Pb3C2Ge [C2221]
functional: DFT (PBE)
enthalpy of formation: 1.1 eV/atom

AlAs2B5N4 [#156], at the lattice parameters of AlB5N4P2
functional: DFT (r2SCAN)
density of states within about 0.4 eV of the Fermi energy: 0.255 states/eV per atom

ordered Zr0.5Ti0.5N [#10], under uniaxial strain of +2.4% in the [001] direction
functional: DFT (r2SCAN)
atomic volume: 11 Å³/atom

S3SeTeZn5 [#44]
functional: DFT (PBEsol)
remark: doubtful
hole conductivity effective mass (directional harmonic mean): 0.469 m_e

WS2 [P63/mmc], -1.2% biaxial strain in the (0001) plane
functional: optB86b-vdW
remark: without LO-TO splitting
ω_max(Γ): 438 cm⁻¹
lab value: unstrained WS2 (P63/mmc): highest zone-centre phonon 438.3 cm⁻¹ (powder, 300 K, infrared reflectance)

ordered Ge0.3Si0.7 [#44], (001) biaxial strain, ε = -1.5%
functional: GFN1-xTB (tight binding)
calculated electronic band gap: 0.2 eV
lab value: Ge0.3Si0.7 (alloy, amorphous): optical gap 1.5 eV (film, hydrogenated (a-SiGe:H), Tauc plot)

ordered Cd0.5Zn0.5S [#156], (0001) biaxial strain, ε = +1.5%
functional: PET-MAD-S 1.6 (machine-learned potential)
atomic volume: 23 Å³/atom

GeSiW [#107], (001) biaxial strain, ε = +0.5%
functional: PET-OMAD-S (machine-learned potential)
elastic strain energy: 0.964 meV atom⁻¹
average in-plane stress (σxx + σyy)/2 (tensile > 0): 2.159 GPa

Co2NiRu [#123]
functional: PET-OMat-S (machine-learned potential)
remark: not the ground state
shear modulus (VRH average): 108.9 GPa
aggregate Young's modulus Y (VRH): 270.2 GPa
elastic tensor component C11: 348.5 GPa
elastic tensor component C12: 62.92 GPa
elastic tensor component C13: 130.5 GPa
elastic tensor component C33: 226.2 GPa

La2O6PbZr [#148]
functional: SevenNet-l3i5 (machine-learned potential)
lowest optical phonon frequency at Γ (imaginary shown as negative): 67.41 cm⁻¹

B2 AlRh [Pm-3m], on the lattice of FeRh
functional: DFT (PBE)
νH: 0.298
longitudinal acoustic velocity (polycrystalline average): 6.236 km/s
shear sound speed (polycrystalline): 3.345 km/s
Debye temperature from elastic constants: 465.6 K

BeMg3O4 [#121]
functional: PET-OMat-S (machine-learned potential)
remark: without LO-TO splitting
ω_max(Γ): 630 cm⁻¹

SbSe5Ta [#107]
functional: DFT (PBEsol)
density: 3.705 g/cm^3
average nearest-neighbor distance: 2.488 Å
a: 6.500 Å
lattice constant c: 14.80 Å
average of the 2 shortest interatomic distances from the Se site: 2.625 Å

NaNdO6Zr2 [#225], at 20 GPa
functional: PET-OMat-S (machine-learned potential)
atomic volume: 13 Å³/atom

AlGaNP [#156]
functional: DFT (LDA)
remark: without LO-TO splitting
ω_max(Γ): 688 cm⁻¹

B2 CoHf, at 12 GPa
functional: MS2
remark: not the ground state; doubtful
magnetization M: 0.5 μB/atom

CaGa2S4 [Cccm]
functional: DFT (PBEsol)
a: 5.969 Å
lattice constant b: 9.980 Å
lattice constant c: 10.03 Å
density: 3.421 g/cm^3
average nearest-neighbor distance: 2.368 Å
minimum distance from Ca to its nearest neighbors: 2.951 Å

ZrMn9O15 [Cm]
functional: PBE+U
maximum spin magnetic moment on a single atom: 4.640 μ_B

ordered Sn0.25Si0.75 [#63]
functional: DFT (r2SCAN)
shear sound speed (polycrystalline): 3.835 km/s
Debye temperature from elastic constants: 441.8 K

Cu4LiY [#216]
functional: DFT (LDA)
calculated electronic band gap: 0.0 eV

KOTeTi [#25]
functional: DFT (PBEsol)
density of states within about 0.2 eV of the Fermi energy: 0.624 states/eV per atom
average Fermi velocity: 1.878 10⁵ m/s
spin polarisation in the vicinity of the Fermi level: 82.85 %
maximum spin magnetic moment on a single atom: 0.781 μ_B

PdPt3 [P4/mmm]
functional: DFT (PBEsol)
density: 19.34 g/cm^3
average nearest-neighbor distance: 2.755 Å
a: 2.760 Å
lattice constant c: 7.798 Å
average of the 12 shortest interatomic distances from the Pt site: 2.760 Å

MoSTe3W [#156], under uniaxial strain of -2.4% in the [1-100] direction
functional: rVV10
elastic strain energy: 5.938 meV atom⁻¹
σ (uniaxial, tension positive): -3.299 GPa

sulphotsumoite (Bi3STe2)
functional: PBE+D3(BJ)
atomic volume: 31 Å³/atom